Ni$_4$Al$_3$Si (Im-3m); r²SCAN; computed band gap E$_g$ 0.00 eV
Hf5Sn2Sb2 (Cmcm); r²SCAN; volume per atom 21.6 Å^3/atom
NbCrB$_4$ (Cmmm); r²SCAN; ΔH$_f$ -0.46 eV per atom
KTaN$_2$ (P4/nmm); r²SCAN; mass per unit volume 6.08 g cm⁻³; E$_{compound}$ − E$_{competing}$ phases 103 meV atom⁻¹; cohesive energy 5.61 eV per atom
Tl$_2$CuMnCl$_6$ (Pbam); r2SCAN+rVV10; volume per atom 23.3 Å^3/atom
CaMoO$_4$ (Cmcm); r²SCAN; computed E$_g$ (direct) 4.62 eV [experiment: CaMoO4 (I41/a): band gap 3.87 eV (powder, optical band gap)]
SrPbLu$_2$O$_6$ (P2$_1$); HSE; computed band gap E$_g$ 3.77 eV
Cs$_2$Co$_2$O$_5$ (Cmce); r2SCAN+rVV10; net magnetization 0.00 μB/atom